First-principles data

Formula & Space group & Case & experiment & Method & Remark & Result \\
\hline
MnHfF6 & No. 148 & - & - & DFT-r2SCAN & - & ΔE_f -3.63 eV atom⁻¹ \\
IrAl6Si2 & No. 189 & - & - & MACE-MPA-0 (machine-learned potential) & - & wavenumber of the lowest-lying optical phonon at the Brillouin zone centre (negative if imaginary) 81.59 cm⁻¹ \\
NiCo2SiGe & No. 187 & 12 GPa & - & DFT-r2SCAN & - & a 3.692 Å; lattice parameter c 4.825 Å; volumetric mass density 8.084 g/cm^3; nearest-neighbor distance averaged over all atoms 2.287 Å; minimum distance from Ge to its nearest neighbors 2.413 Å; largest Ge–ligand distance in the first coordination shell 2.441 Å \\
tetragonal strontium titanium trioxide & No. 140 & - & band gap = 3.2 eV (single crystal, 4.2 K, spectroscopic ellipsometry) & PBEsol0 & - & computed minimum direct band gap 4.074 eV \\
Ge4RuP4 & No. 1 & +1.5% (001) biaxial strain & - & PET-MAD-S 1.6 (machine-learned potential) & without LO-TO splitting & maximum zone-center phonon frequency (no LO-TO splitting) 374 cm⁻¹ \\
Ca4PbTe5 & No. 139 & 2 GPa & - & DFT-HSE06 & - & computed bandgap energy 1.66 eV \\
zirconium monogermanide (ZrGe) & No. 194 & - & - & TM & - & ΔE_f -0.86 eV atom⁻¹ \\
HfSn3O8 & C222 & - & - & DFT-r2SCAN & - & volume 13.7 A^3/atom \\
MgNbSb & No. 129 & - & - & DFT-HSE06 & - & electronic density of states near the Fermi level (within about 0.2 eV) 0.366 states/eV per atom \\
Ga5P2AsSb2 & I-4m2 & - & - & GAM & - & B_0 53 GPa \\
KIrS2 & R-3m & - & - & DFT-PBEsol & - & B_0 77 GPa \\
AlBN2 & No. 160 & under uniaxial strain of +0.75% in the [0001] direction & - & DFT-r2SCAN & - & ΔE vs. the undeformed cell 0.913 meV atom⁻¹; tension-positive uniaxial stress 5.109 GPa \\
InBiSe & No. 11 & - & - & HSE06+D3(BJ) & - & ΔE_f -0.33 eV atom⁻¹ \\
Na2AlGaTe4 & No. 121 & - & - & DFT-PBEsol & without LO-TO splitting & maximum zone-center phonon frequency (no LO-TO splitting) 310 cm⁻¹ \\
Ta2RhSi2 & No. 127 & - & - & DFT-PBEsol & - & electronic density of states near the Fermi level (within about 0.2 eV) 0.593 states/eV per atom; G_VRH 104.0 GPa; Hill-averaged Young's modulus 271.7 GPa; elastic stiffness constant C11 368.2 GPa; elastic stiffness constant C12 155.2 GPa; elastic stiffness constant C13 196.5 GPa \\
InAl4N5 & No. 82 & - & - & DFT-PBEsol & - & volume 11.3 A^3/atom \\
Al2TeSe & No. 187 & - & - & HSE06+D3 & - & computed bandgap energy 1.72 eV \\
LaCo2PtAl2 & No. 66 & - & - & DFT-r2SCAN & - & electronic density of states near the Fermi level (within about 0.4 eV) 0.761 states/eV per atom; G_VRH 76.82 GPa; Hill-averaged Young's modulus 194.8 GPa; highest zone-center phonon frequency of the computed cell 401.5 cm⁻¹; isotropic Poisson ratio (VRH) 0.268; speed of sound (longitudinal, polycrystalline) 5.301 km/s \\
Sn2GeSe6 & No. 148 & - & - & rVV10 & - & computed bandgap energy 0.00 eV \\
L12 FePd3 & - & 10 GPa & FePd3 (Cu3Au type, Pm-3m) at ambient pressure: ordered moment = 2.72 μB (for Fe, ordered state) & r²SCAN+rVV10 & - & electronic density of states near the Fermi level (within about 0.2 eV) 0.592 states/eV per atom; Fermi velocity averaged over the Fermi surface 4.017 10⁵ m/s; spin polarization around the Fermi energy -46.79 %; maximum local spin moment 3.458 Bohr magnetons \\
BaSrLa2Pt8 & No. 71 & fixed BaSrLa2Au8 cell & - & DFT-HSE06 & - & electronic density of states near the Fermi level (within about 0.4 eV) 0.415 states/eV per atom \\
Lu2HfZrN2O4 & No. 5 & - & - & r²SCAN+D3(BJ) & - & volume 12.8 A^3/atom \\
Mg3ZnZr4Bi4 & I4mm & - & - & DFT-r2SCAN & - & computed bandgap energy 0.00 eV \\
Zr3TiV4Ge4 & I4mm & - & - & DFT-r2SCAN & - & computed bandgap energy 0.00 eV \\
TaTi2AlB & No. 123 & - & - & DFT-HSE06 & - & wavenumber of the lowest-lying optical phonon at the Brillouin zone centre (negative if imaginary) 150.6 cm⁻¹ \\
VMnIrPt & No. 47 & - & - & DFT-PBEsol & doubtful & volume 13.2 A^3/atom \\
Li2O & Fm-3m & +3% uniaxial strain along [001] & - & PET-OMAD-S (machine-learned potential) & - & wavenumber of the lowest-lying optical phonon at the Brillouin zone centre (negative if imaginary) 420.4 cm⁻¹ \\
Ru2CuAl3 & No. 65 & fixed Ru2AuAl3 cell & - & DFT-PBEsol & - & wavenumber of the lowest-lying optical phonon at the Brillouin zone centre (negative if imaginary) 119.6 cm⁻¹ \\
NaNbOCl4 & No. 5 & - & - & r²SCAN+D3(BJ) & without LO-TO splitting & maximum zone-center phonon frequency (no LO-TO splitting) 704 cm⁻¹ \\
BaZrAs2O8 & No. 12 & fixed BaTiAs2O8 cell & - & DFT-PBEsol & - & computed minimum direct band gap 3.875 eV \\
MgCdZn2S4 & P3m1 & - & - & DFT-PBEsol & - & Debye temperature from elastic constants 296.9 K \\
KAlSbH & No. 160 & +1% (0001) biaxial strain & - & PET-OMat-S (machine-learned potential) & - & volume 27.2 A^3/atom \\